First-principles data

At the PBEsol level, the Co-Ni-Cu compound Co4NiCu3 in R-3m ((10-10)-plane biaxial strain: +1%, cell clamped out of plane) shows a mean distance to the nearest neighbour of 2.482 Å, a shortest distance from Co to its first shell of neighbours of 2.482 Å and a longest distance from Co to its first shell of neighbours of 2.500 Å. At the HSE06 level, Cd6Zn2Se5Te3 in P3m1 (sheared by +0.75% between the [0001] and [1-100] axes) shows a mean distance to the nearest neighbour of 2.632 Å, a shortest distance from Se to its first shell of neighbours of 2.468 Å and a longest distance from Se to its first shell of neighbours of 2.673 Å. At the SOGGA11-X level, the cesium lithium osmium oxide CsLiOsO4 in I-4 shows a calculated band gap of 4.10 eV. At the PET-MAD-S 1.6 (machine-learned potential) level, Cd2Be6S5Te3 in P3m1 shows a formation energy of -0.70 eV per atom. According to HSE06, the Nb-Pt compound NbPt in P4/nmm has a density of states within about 0.2 eV of the Fermi level of 0.408 states/eV per atom and a mean Fermi velocity of 6.562 10⁵ m/s. According to PBEsol, Y2NiZnO6 in C2/m (remark: doubtful) has a hole mass (harmonic mean over directions) of 3.171 m_e. At the PBEsol level, the strontium iron oxide Sr2Fe2O5 in Pbcm (ε_[010] = -0.8%, uniaxial) shows a volume of 12.8 Å³ per atom. Measurements on unstrained Sr2Fe2O5 (Ima2) find a volume of 13.57 Å³/atom (diffraction). At the HSE06 level, the copper zinc aluminum selenide CuZnAlSe3 in Cm shows a mean distance from the Zn site to its 4 nearest neighbours of 2.467 Å. At the LDA level, the magnesium cadmium mercury telluride MgCd2HgTe4 in P3m1 shows an electron effective mass of 0.05 electron masses. According to vdW-DF-C09, LuNbO4 in I41/amd (remark: doubtful: it includes the strain energy of another functional's geometry) has a formation energy of -3.22 eV per atom. At the SevenNet-l3i5 (machine-learned potential) level, the barium nickel palladium phosphide Ba2Ni3PdP8 in P-4m2 shows a formation energy of -0.70 eV per atom. At the r²SCAN+D4 level, C5H4O3 in P21/c (at 8 GPa) shows an electron effective mass of 2.20 electron masses.